Y6P5As [C2/m], neutral Ar interstitial, 36-atom cell | DFT-PBEsol | DOS within ~0.4 eV of EF: 0.122 states/eV per atom
TaCaNO2(100) surface [I4/mcm], t_film = 10.9 Å | SOGGA | E_vac − E_CBM: 3.23 eV
SrTa2O6 (strontium tantalum oxide) [C2/m] | LAK (remark: doubtful: it includes the strain energy of another functional's geometry) | ΔHf: -3.36 eV/atom
Ni2VTiSi2Ge2 [Fmmm] | AM05 (remark: doubtful: it includes the strain energy of another functional's geometry) | ΔH_mix relative to TiVNi2Si4 (I4/mmm) and TiVNi2Ge4 (I4/mmm): 19.61 meV/atom
Ti-Rh compound Ti2Rh [I4/mmm], (001) slab, t_film = 19.4 Å | DFT (r2SCAN) | E_vac − EF: 4.20 eV
La-Y-Au compound La3Y2Au3 [Immm], (010) slab, t_film = 8.0 Å | optPBE-vdW (remark: doubtful: it includes the strain energy of another functional's geometry) | surface energy: 0.90 J m⁻²
GeO2(110) surface [C2/m], t_film = 11.3 Å | DFT-PBEsol | surface energy: 1.76 J m⁻²
Ba3AlSn2O9 (barium aluminum tin oxide) [P-3m1] | r²SCAN-L | DOS within ~0.4 eV of EF: 0.593 states/eV per atom
Zr-Nb compound Zr2Nb, (100)-cut slab, ~8 Å thick, outermost Nb replaced by V | DFT-PBEsol | DOS within ~0.2 eV of EF: 1.541 states/eV per atom
K2CaSnO4 (potassium calcium tin oxide) [P2/m], neutral V_Sn defect, simulation box of 32 atoms | r²SCANh | theoretical largest eigenvalue gap in the neighborhood of the Fermi level: 2.169 eV | theoretical gap between the highest occupied and lowest unoccupied levels: 0.503 eV | total spin magnetic moment of the cell: 4 μ_B | largest on-site spin moment: 0.885 μ_B
Ta-Sn compound Ta3Sn [Pm-3n] | hybrid DFT (HSE06) | DOS within ~0.4 eV of EF: 0.789 states/eV per atom
Al3In5P7As [R3m], Si_P defect (site 6 of 7), 1 out of 28 | DFT (r2SCAN) (remark: doubtful: the moment doesn't fit the electron count, so bands are partly filled on this k-mesh) | total spin magnetic moment of the cell: 0.556 μ_B | largest on-site spin moment: 0.115 μ_B
Ni-In compound Ni2In3 [P-3m1], Mg_Ni defect, 1 out of 12 | DFT (LDA) (remark: doubtful: it includes the strain energy of another functional's geometry) | substitutional energy: 0.71 eV
Pd-Ag-Zn compound PdAg4Zn5 [P4/mmm] | DFT (LDA) | DOS within ~0.2 eV of EF: 0.294 states/eV per atom
cementite (Fe3C) [Pnma] | DFT (r2SCAN) | ρ: 7.738 g cm⁻³ | ⟨dNN⟩: 2.018 Å | cell length a: 5.177 Å | b: 6.526 Å | unit cell dimension c: 4.562 Å | average distance from Fe to its 2 nearest neighbors: 2.028 Å [experiment: density = 7.73 g/cm³ (orthorhombic), a = 5.085, b = 6.737, c = 4.514 Å (40 K, diffraction, on the paper's own axes)]
Mg-Zr-Al compound MgZr2Al [I4/mmm], neutral V_Mg defect, supercell size: 32 atoms, reference: pure elements | hybrid DFT (HSE06) (remark: doubtful: it includes the strain energy of another functional's geometry) | defect formation enthalpy ΔHf: 1.80 eV
SrCaTe4 (strontium calcium telluride) [P4/nbm], neutral V_Sr defect, supercell size: 24 atoms, reference: pure elements | AM05 (remark: doubtful: it includes the strain energy of another functional's geometry) | defect formation enthalpy ΔHf: 4.14 eV
Ba-Ga-Al compound BaGaAl [P4/nmm], neutral Ga_Al defect, simulation box of 24 atoms | DFT (r2SCAN) | average outward breathing displacement of the defect's nearest neighbours: 0.000 Å | maximum host-atom displacement: 0.033 Å
Ti5In11 [P4mm], Hg substituting for In (site 1 of 7), 1 in 22 | MS0 (remark: doubtful: it includes the strain energy of another functional's geometry) | substitutional energy: 0.09 eV
K2Cr2O7 (potassium chromium oxide) [C2/c], neutral V_O defect (site 4 of 4), supercell size: 44 atoms, reference: pure elements | hybrid DFT (HSE06) | defect formation enthalpy ΔHf: 2.12 eV
Mo-Cr compound Mo4Cr3 [P6/mmm], neutral V_Mo defect (15-fold site), in the chromium-rich limit, using a cell of 28 atoms | DFT (r2SCAN) | defect formation enthalpy ΔHf: 4.23 eV
La2Pt2Pd4B (lanthanum platinum palladium boride) [I4/mmm], neutral V_La defect, supercell size: 36 atoms, reference: pure elements | DFT-PBEsol | defect formation enthalpy ΔHf: 3.32 eV
CaP2N4 [Cc], neutral N vacancy (site 2 of 4), 28-atom cell | DFT (r2SCAN) | average outward breathing displacement of the defect's nearest neighbours: -0.016 Å | maximum host-atom displacement: 0.119 Å
BSe [R3m] | r²SCAN+D3(BJ) | conduction-band effective mass: 0.36 mₑ